α-cristobalite silica (#96), Si_i^0 defect, periodic cell with 24 atoms by PBE0@PBE (remark: doubtful) -> calculated max. energy gap near E_F 3.576 eV [measured: undoped SiO2 (amorphous, fused silica): band gap 9.0 eV (298 K)]
TaTi3Si4 (tantalum titanium silicide) (#47) by DFT (PBE) -> N(E) within ~0.4 eV of E_F 0.578 states/eV per atom
Ti3SeS2 (Cm) by r2SCAN meta-GGA (remark: doubtful) -> N(E) within ~0.2 eV of E_F 0.161 states/eV per atom
CN2Nb2Ta (#107) by r2SCAN meta-GGA -> N(E) within ~0.4 eV of E_F 0.380 states/eV per atom
tetragonal hafnium oxide(100) surface, 3.6 Å thick film by rev-vdW-DF2 -> ionization potential 6.4 eV
ordered GaTe0.25Se0.25S0.5, Te_Se^0 defect in a sheet, periodic cell with 32 atoms by r2SCAN meta-GGA (remark: doubtful) -> ionization potential 5.7 eV
ordered Sb2Se0.5STe1.5 (#1) by PBE+D3(BJ) (remark: doubtful: the gap is so narrow that the bands may be inverted) -> orientationally averaged effective hole mass (harmonic average) 0.183 mₑ
HfTa2Si6 (hafnium tantalum silicide) (#21) by PET-OMat-S (machine-learned potential) -> volume per atom 15 Å³/atom
NiPdAl4O8 (nickel palladium aluminum oxide) (#216) by PET-OMat-S (machine-learned potential) -> shear modulus (VRH average) 31.88 GPa, E_Hill 90.30 GPa, maximum phonon frequency at Γ (simulation cell) 739.1 1/cm, E_mix (ref. NiAl2O4 and PdAl2O4, both Fd-3m) 19.65 meV per atom, ν (Hill average) 0.416
GeMnP2Se6, Se_P^0 defect in a sheet, periodic cell with 30 atoms by PBE+U -> total spin magnetic moment of the cell 14 μ_B, max. atomic spin moment m_s 4.386 μ_B
Ta2O5 (Cmmm), Cl substituting for O (site 3 of 3), 1 in 20 by DFT-LDA -> calculated max. energy gap near E_F 2.320 eV, calculated E_gap (HOMO-LUMO) 0.000 eV [measured: Ta2O5 (phase not stated): band gap 4.0 eV (n-type)]
Ta2VSi6 (C222) by DFT (PBEsol) -> N(E) within ~0.2 eV of E_F 0.418 states/eV per atom
ordered Sn0.5Si0.5O2 (#113) by DFT-LDA -> calculated E_g^dir 2.237 eV
cattierite (cobalt disulfide), (001) face, 5.4 Å thick film by DFT (PBEsol) -> average distance from each atom to its closest neighbor 2.176 angstrom, geometric slab thickness excluding atomic radii 3.976 angstrom, closest atom–atom distance 2.166 angstrom
TiVC2 (titanium vanadium carbide) (#166), (10-10) face, 4.3 Å thick film by DFT (PBE) -> surface energy 3.8 J/m²
ScIn3O6 (scandium indium oxide) (#146) by MACE-MPA-0 (machine-learned potential) -> polycrystalline shear wave velocity 3.224 km s⁻¹, Debye temperature from elastic constants 457.9 K
ordered ScZnIn0.5Ga0.5O4 (#8) by HSE06 hybrid DFT (remark: doubtful: it includes the strain energy of another functional's geometry) -> E_mix (ref. ScZnInO4 and ScZnGaO4, both R3m) -4.199 meV per atom
zinc-blende ZnTe(110) surface, 8.7 Å thick film by WC -> ionization potential 5.3 eV [measured: ionisation energy 5.76 eV ((110) face)]
Lu8Te (lutetium telluride) (#189) by r2SCAN meta-GGA -> a 8.950 angstrom, lattice parameter c 3.690 angstrom, density ρ 9.907 g/cm3, average distance from each atom to its closest neighbor 3.209 angstrom, average distance between Lu and its 11 nearest neighbours 3.439 angstrom [measured: a = 9, c = 3.687 Å (diffraction)]
tetragonal yttrium oxychloride(100) surface (#129), 5.9 Å thick film by DFT (PBE) -> surface energy 0.8 J/m²
ordered YSc0.5Al0.5N2 (#10) by GW (G0W0 from PBEsol) -> calculated band gap 1.0 eV
BaCa2F6 (barium calcium fluoride) (#164), (10-10) face, 14.0 Å thick film by SevenNet-l3i5 (machine-learned potential) -> surface energy 0.5 J/m²
As2Br2PtTa (#6), ultrathin sheet, 2L by PBE+D3(BJ) -> average distance from each atom to its closest neighbor 2.590 angstrom, height difference Δz between the highest and lowest atoms 11.24 angstrom, average interlayer spacing 6.877 angstrom
CuSe2 (Pnnm), (100) surface, 7.6 Å film by r2SCAN meta-GGA -> work function φ 5.2 eV
ordered Ba0.5Ca0.5ZrO3 (#121) by r2SCAN meta-GGA -> density ρ 5.412 g/cm3, average distance from each atom to its closest neighbor 2.205 angstrom, average distance between Ba and its 12 nearest neighbours 2.939 angstrom, average distance between Ca and its 12 nearest neighbours 2.919 angstrom
WMoN (tungsten molybdenum nitride) (#119), (100) face, 4.2 Å thick film by DFT (PBEsol) -> surface energy 2.2 J/m²
barium hexaboride (#221) by WC -> calculated E_gap (HOMO-LUMO) 0.118 eV
ordered ZrS0.5SeTe0.5 (#156), Bi_Se defect (site 4 of 4), 1/12 substitution by r2SCAN+SOC (remark: doubtful) -> N(E) within ~0.4 eV of E_F 0.338 states/eV per atom
ordered InSe0.625S0.375 (#6), Va_Se^0 defect (site 1 of 5), vs. pure elements, 32 atoms/cell by PBE+D3(BJ) -> ΔE_f 2.3 eV
magnesium orthogermanate (#227), Va_Mg^0 defect, periodic cell with 28 atoms by BLYP+D3 -> total spin magnetic moment of the cell 2 μ_B, max. atomic spin moment m_s 0.338 μ_B
Al6O (aluminum oxide) (#166), N_O defect, 1/4 substitution by DFT (PBEsol) (remark: doubtful) -> total spin magnetic moment of the cell 0.153 μ_B, max. atomic spin moment m_s 0.021 μ_B
6R-tantalum disulfide, Br_S defect (site 4 of 4), 1/16 substitution by optB88-vdW -> N(E) within ~0.4 eV of E_F 0.435 states/eV per atom